DFT results

At the r2SCAN level, europium-151 Mössbauer spectra of EuPdSi (space group P213) shows a Eu IS vs. EuF3 of -8.6 mm/s, a Mössbauer quadrupole coupling of europium of 0.15 mm/s, a Eu-site V_zz of 0.117 ×10²¹ V/m² and an EFG asymmetry (Eu) of 0.00. At the r2SCAN+U level, F6PbV (space group P-1) shows a fully spin-polarised energy range at the top of the valence band of 1.72 eV and a CBM offset between the two spin channels of 0.72 eV. According to r2SCAN, CaFe2O4-type NaO4Ru2 has a worst-axis ρ_0λ of 578 ×10⁻¹⁶ Ω m². At the r2SCAN+rVV10 level, Cl5RbSrZn (space group C2/c) shows a V/N of 31.3 A^3/atom. At the r2SCAN+U level, CsTl2V3F12 (space group R-3m) shows a density of states effective mass for electrons of 5.6 m_e, a conduction-band effective DOS at 300 K of 3.4e+20 cm^-3, an energy separation to the next conduction band of the same spin of 0.11 eV, an energy distance to the bottom of the conduction band of opposite spin of 1.32 eV, a hole effective mass m_p* of 6.1 m_e and a hole DOS effective mass of 5.0 m_e. At the r2SCAN+rVV10 level, La4MnSe7 (space group Cm) shows a bulk modulus K of 57 GPa. At the r2SCAN level, Dy5Co2B6 (space group R-3m) shows an elastic constant C11 of 267 GPa, an elastic constant C12 of 41.4 GPa, an elastic constant C13 of 52.3 GPa, an elastic constant C33 of 152 GPa, an elastic constant C44 of 57.4 GPa and an elastic constant C14 of 0.7 GPa. At the r2SCAN+U level, double perovskite MnNiO6Y2 shows an effective hole mass along a direction tilted 4° from the normal to the a–b plane of 1.5 m_e, a m_h* along b of 2.5 m_e and a hole mass 4° off the a-axis of 3.1 m_e. At the r2SCAN level, AlCsO8Si3 (space group P-1) shows a NN Si–O separation of 1.59 Å, a NN Al–O separation of 1.74 Å and a NN Cs–O separation of 3.05 Å. According to r2SCAN, CaSiZn11 (space group C2/m) has a Ca 3d PDOS at E_F (states/eV/Ca atom) of 0.37, a Zn 3d PDOS at E_F (states/eV/Zn atom) of 0.006 and a Si 3p PDOS at E_F (states/eV/Si atom) of 0.25. According to r2SCAN+U+rVV10, KTl2NiBr6 (space group P21/c) has a calculated VBM–CBM gap of 0.00 eV. At the r2SCAN level, MoO4Tl2 (space group C2) shows an elastic constant C46 of -1.9 GPa. According to r2SCAN, AlPd6Se2 (space group I4mm) has a plasma energy of 2.83 eV, an RMS Fermi velocity of 3.41 ×10⁵ m/s, a product of electrical resistivity ρ and carrier mean free path λ of 22.2 ×10⁻¹⁶ Ω m², a smallest intraband plasma frequency of 1.98 eV, a maximum plasma energy ħω_p of 3.17 eV and a product of resistivity and electron mean free path along the most favourable axis of 17.4 ×10⁻¹⁶ Ω m². At the r2SCAN level, BaH4I2O10·2H2O (space group C2/c) shows a 2p-projected electron count per O site in the occupied bands of 5.0 and a DOS-weighted average of E − E_VBM over occupied O 2p states of -2.42 eV. According to r2SCAN, SrAgAl (space group Pnma) has a plasma energy of 3.04 eV, an RMS Fermi velocity of 4.94 ×10⁵ m/s, a product of electrical resistivity ρ and carrier mean free path λ of 28.5 ×10⁻¹⁶ Ω m², a smallest intraband plasma frequency of 2.72 eV, a maximum plasma energy ħω_p of 3.19 eV and a product of resistivity and electron mean free path along the most favourable axis of 24.0 ×10⁻¹⁶ Ω m². At the r2SCAN level, InRhSrZn (space group R3m) shows a NN Rh–Zn separation of 2.54 Å, a NN Rh–In separation of 2.77 Å and a NN Sr–Zn separation of 3.33 Å. At the r2SCAN+rVV10 level, NaSe2Y (space group R-3m) shows a shear modulus of elasticity of 29.7 GPa, an elastic modulus (E) of 72.8 GPa, a Poisson's ratio (μ) of 0.23, a mass density of 4.45 g/cc, a K of 43.2 GPa and an A^U of 0.39. At the r2SCAN+U+rVV10 level, Al2Br4I4Ti (space group C2/m) shows an Al-site V_zz of -1.34 ×10²¹ V/m², an EFG asymmetry (Al) of 0.14, an Al quadrupolar coupling constant C_Q (absolute value) of 4.73 MHz, a max. NQR freq. (Al) of 1.41 MHz, a Ti-site V_zz of -4.96 ×10²¹ V/m² and an EFG asymmetry (Ti) of 0.51. According to r2SCAN+rVV10, Sn7Te10 (space group R-3m) has an imaginary part of the dielectric constant due to interband transitions at 3 eV of 22 and an imaginary part of the dielectric constant due to interband transitions at 5 eV of 4.7. At the r2SCAN level, Au2Ba8Ga (space group Cm) shows a plasma energy of 1.13 eV, an RMS Fermi velocity of 1.62 ×10⁵ m/s, a product of electrical resistivity ρ and carrier mean free path λ of 67.2 ×10⁻¹⁶ Ω m², a smallest intraband plasma frequency of 1.02 eV, a maximum plasma energy ħω_p of 1.26 eV and a product of resistivity and electron mean free path along the most favourable axis of 56.2 ×10⁻¹⁶ Ω m². According to r2SCAN+rVV10, BaSnS2 (space group Pm) has a V/N of 27.8 A^3/atom. As measured, BaSnS2 (P21/c) has a volume of 28.57 Å³/atom (diffraction). According to r2SCAN with spin–orbit coupling, AsAtAu (space group P-1) has a r²SCAN bandgap including SOC of 0.41 eV. At the r2SCAN shifted to the HSE06 gap level, IO5Sr2 (space group C2) shows a n_∞ of 1.86, a high-frequency dielectric constant of 3.47, a Δn (long-wavelength limit) of 0.302, a birefringence at 589 nm of 1.640, a photon energy hν at the 1 per micron onset of direct absorption of 1.93 eV and a calculated energy difference ΔE (absorption onset minus band gap) of 0.21 eV. At the r2SCAN level, tin-119 Mössbauer spectra of HfNbSn (space group I4/mmm) shows an isomeric shift of Sn referred to CaSnO3 or SnO2 of 1.60 mm/s, a quadrupole splitting ΔE_Q of Sn of 0.26 mm/s, a Sn-site V_zz of -3.13 ×10²¹ V/m² and an EFG asymmetry (Sn) of 0.00.